Calculated properties

Task: estimate the DFT (PBEsol) result for PdAgO2 (C2/m, no. 12) (remark: without LO-TO splitting).
Answer: highest zone-center phonon frequency 633 cm⁻¹

Q: What does GFN1-xTB (tight binding) give for ordered In0.25Al0.75P (Pmm2, no. 25)?
A: The volume is 22.7 Å³ per atom.

Q: What does MACE-MPA-0 (machine-learned potential) give for Sc2O (P4/nmm, no. 129)?
A: The lowest optical phonon at the zone centre (negative if imaginary) is 128.3 cm⁻¹.

Task: estimate the HSE06 hybrid DFT result for Ti2MoAu (Ama2, no. 40).
Answer: theoretical band gap 0.00 eV

Q: What does r2SCAN meta-GGA give for KAsF6 (R-3, no. 148) (+3% uniaxial strain along [0001], other dimensions held)?
A: The static dielectric constant is 5.7.

Q: What does DFT (PBEsol) give for Na2LiPO4 (I-42m, no. 121)?
A: The formation energy is -2.23 eV per atom.

Task: estimate the DFT (PBEsol) result for RbAgSi2 (P4/mmm, no. 123).
Answer: volume 44.9 Å³ per atom

Q: What does r2SCAN meta-GGA give for ZrGeSb (P4/nmm) (+2% uniaxial strain along [001])?
A: The theoretical band gap is 0.00 eV.

Q: What does DFT (PBEsol) give for Sc4InGaN2 (P-6m2)?
A: The formation energy is -1.30 eV per atom.

Experiment gives Mn3Ga (I4/mmm) an ordered moment of 2 μB (powder, for Mn, neutron diffraction).
Task: estimate the DFT-LDA result for cubic Mn3Ga (Fm-3m).
Answer: density of states within about 0.2 eV of the Fermi level 1.080 states/eV per atom, mean Fermi velocity 1.596 10⁵ m/s and largest spin moment on one atom 3.012 μB

Task: estimate the r2SCAN meta-GGA result for ordered Sn0.5Ge2.5C (Cmm2, no. 35) (at 2 GPa).
Answer: density of states within about 0.2 eV of the Fermi level 0.115 states/eV per atom

Task: estimate the DFT (PBEsol) result for YCu3Sb2 (P-3m1, no. 164) (remark: doubtful: the cell is unstable against strain in DFT).
Answer: elastic constant C11 173.7 GPa, elastic constant C12 76.67 GPa, elastic constant C13 60.11 GPa, elastic constant C33 120.1 GPa and elastic constant C44 -13.25 GPa

Task: estimate the DFT (PBEsol) result for Pt4Ag (R-3m, no. 166) (remark: without LO-TO splitting).
Answer: highest zone-center phonon frequency 185 cm⁻¹

Q: What does r2SCAN meta-GGA give for MgSc4Zr (P4/mmm, no. 123)?
A: The lattice constant a is 3.248 Å, the lattice constant c is 13.70 Å, the density is 3.393 g/cm³ and the mean distance to the nearest neighbour is 3.202 Å.

Q: What does WC give for Mg2Pd2Al (Immm, no. 71)?
A: The density of states within about 0.2 eV of the Fermi level is 0.377 states/eV per atom.

Q: What does B1WC give for MgAs2 (I4122, no. 98) (on the lattice of CdAs2)?
A: The theoretical smallest direct gap is 1.449 eV.